tetragonal SrC2 [I4/mmm] was studied in DFT-PBE, where its density equals 3.194 g/cm3, its avg. NN distance r_NN equals 1.767 angstrom, its a-axis lattice constant equals 4.128 angstrom, its c equals 6.813 angstrom and its average distance from the Sr site to its 10 nearest neighbors equals 2.944 angstrom. In experiments on it, the density is 3.2 g/cm³ (tetragonal) and a = 4.11 Å.

Within DFT-PBE, Lu1 O3 Sc1 [P3m1] is found to have a total (electronic + ionic) dielectric constant of 24.5.

α-Ti was studied in SevenNet-0 (machine-learned potential), where its lowest Γ-point phonon frequency excluding acoustic modes (imaginary reported as negative) equals 58.16 cm-1.

Within DFT-PBE, Hf1 O6 Pb2 Ti1 [P4mm] (remark: doubtful: it includes the strain energy of another functional's geometry) is found to have an energy difference ΔE with respect to the Pmm2 phase of -5.35 meV atom⁻¹.